1. tetragonal Co6 Mg1 Ta1 [P4/mmm, tetragonal]: PBEsol calculated energy gap 0.0 eV
2. tetragonal Be1 Pb3 S4 [I-42m, tetragonal]: HSE06 calculated energy gap 0.9 eV
3. HgO [P3221], -1.5% biaxial strain in the (10-10) plane: DSH calculated energy gap 3.1 eV; vs observed: unstrained HgO (Pnma): band gap 1.9 eV (powder)
4. monoclinic Ba2 Mn1 O8 P2 [C2/m, monoclinic], +1.6% biaxial strain in the (001) plane, other dimensions held: r2SCAN calculated energy gap 1.9 eV
5. triclinic Br2 I2 Se1 W1 [P1, triclinic]: MS-B86bl calculated energy gap 0.8 eV
6. trigonal Ni2 Pt1 Ru7 [P3m1, trigonal]: PBEsol calculated energy gap 0.0 eV
7. monoclinic C16H8Br2N2O2 [P21/c, monoclinic]: HISS calculated energy gap 1.9 eV; vs observed: C16H8Br2N2O2 (P21/c): optical gap 1.71 eV (film, 20 nm, UV-vis absorption)
8. Hf3NbC3N [Amm2]: r2SCAN calculated energy gap 0.0 eV
9. cubic Cr2 Os1 [Fd-3m, cubic]: HSE06 calculated energy gap 0.0 eV
10. monoclinic Al2 B1 Cu4 In1 S8 [C2, monoclinic], +1% biaxial strain in the (001) plane, other dimensions held: DD-r²SCANH calculated energy gap 2.7 eV
11. PtPd4Cu3 [Pmmm], on the lattice of PtAu4Cu3: HSE06 calculated energy gap 0.0 eV
12. tetragonal C2 Si1 Ti1 [P-4m2, tetragonal]: PBEsol calculated energy gap 0.4 eV
13. wolframite-type indium vanadate [P2/c, monoclinic], +2.4% biaxial strain in the (001) plane, other dimensions held: r2SCAN calculated energy gap 1.9 eV
14. orthorhombic B4 Mo3 V1 [Cmc21, orthorhombic], Cmc21 order with 50% unlike pairs: HSE06 calculated energy gap 0.0 eV
15. Fe2CoNi3 [P2/m]: HSE06 calculated energy gap 0.0 eV
16. monoclinic zirconium germanate (ZrGeO4) [C2/m, monoclinic]: evGW0@r²SCAN calculated energy gap 6.2 eV